DFT results

Task: estimate the r2SCAN+rVV10 result for Cs2ZrO2F2 (I4/mmm).
Answer: average volume per atom 19.0 A^3/atom

Q: What does GGA-PBEsol give for Cu$_2$LaGe$_2$ (I4/mmm, no. 139)?
A: The electrical resistivity anisotropy ratio (max/min) is 1.28, the lowest principal resistivity ρ$_{min}$ at 300 K (phonon scattering only) is 11.89 μΩ-cm, the ρ(300 K) for 8 nm × 8 nm wire is 24.8 μΩ-cm, the electron momentum relaxation time at 300 K (Drude model) is 13.5 fs, the plasma frequency (PBEsol) is 5.09 eV and the phonon-limited electrical resistivity at 77 K from the Ziman formula is 2.55 μΩ-cm.

Task: estimate the r2SCAN+rVV10 result for AgCs$_2$SbCl$_6$ double perovskite (Fm-3m, no. 225).
Answer: hole effective mass in the heaviest direction 0.42 mₑ, energy separation between the highest and second-highest valence bands at the VBM k-point 1.27 eV, smallest splitting between the lowest and next conduction bands near the conduction band minimum 1.87 eV, minimum VB1–VB2 splitting over states near the VBM 1.17 eV, m*$_{max}$ (electrons and holes, all directions) 0.42 mₑ and heavier of the conduction- and valence-band DOS masses 1.12 mₑ

Task: estimate the r2SCAN+rVV10 result for KAsF$_6$ (P312, no. 149).
Answer: E$_{form}$ -2.65 eV/atom

Task: estimate the r²SCAN result for anti-CdI2-type Ti2O (P-3m1).
Answer: E$_{form}$ -1.98 eV/atom

Q: What does Boltzmann equation in PET-MAD, on a structure that the potential relaxed and DFT didn't give for OsCs$_2$O$_4$F$_2$ (Cm, no. 8) (temperature: 300)?
A: The wave-like tunneling fraction of κ$_L$ at 300 K from the Boltzmann transport equation with a machine learning potential is 18 %, the MLIP-BTE ratio of four-phonon to total scattering for heat-conducting modes at T = 300 K is 19 % and the κ-weighted median phonon MFP (MLIP, BTE, 300 K) is 6.5 nm.

Q: What does r²SCAN give for arsenopyrite-type RuSbTe (P21/c)?
A: The m*$_{DOS}$,e is 3.65 mₑ, the electron effective mass along the lightest direction (r2SCAN) is 1.92 mₑ, the maximum eigenvalue of the r2SCAN electron effective mass tensor is 2.95 mₑ, the energy of the next band above the CBM at the same k-point, relative to the CBM is 0.72 eV, the valence-band DOS effective mass is 1.48 mₑ and the minimum eigenvalue of the hole effective-mass tensor is 0.83 mₑ.

Task: estimate the r²SCAN result for B$_2$O$_3$ (P3$_2$, no. 145).
Answer: average volume per atom 7.3 A^3/atom
As measured, B2O3 (P3121) has a volume of 9.05 Å³/atom (diffraction).

Task: estimate the r2SCAN+rVV10 result for Na$_2$BF$_5$ (I4$_1$/amd, no. 141).
Answer: ε(0) 3.8

Task: estimate the a calculation of effective masses (r2SCAN on HSE06's structure, without spin-orbit coupling) result for ZnSrAsH (P3m1, no. 156).
Answer: minimum eigenvalue of the hole effective-mass tensor 0.47 mₑ, hole effective mass in the heaviest direction 0.69 mₑ, valence-band DOS effective mass 0.49 mₑ, energy separation between the highest and second-highest valence bands at the VBM k-point 0.21 eV and minimum VB1–VB2 splitting over states near the VBM 0.14 eV

Task: estimate the r²SCAN result for Nb$_2$Ca$_2$O$_7$ (Pna2$_1$, no. 33).
Answer: ε(0) 127.7
Measurements on Nb2Ca2O7 (P21) find a static permittivity of 45 (298 K, approximate, at 50 MHz).

Q: What does r2SCAN+rVV10 give for cubic double perovskite InAgCs$_2$Br$_6$?
A: The E$_{form}$ is -1.38 eV/atom.